How well do first-principles methods describe C6H10AuCl (P41)?

Volume: calculated: r²SCAN+rVV10 10.43 Å³/atom | measured: 10.99 Å³/atom (100 K, diffraction)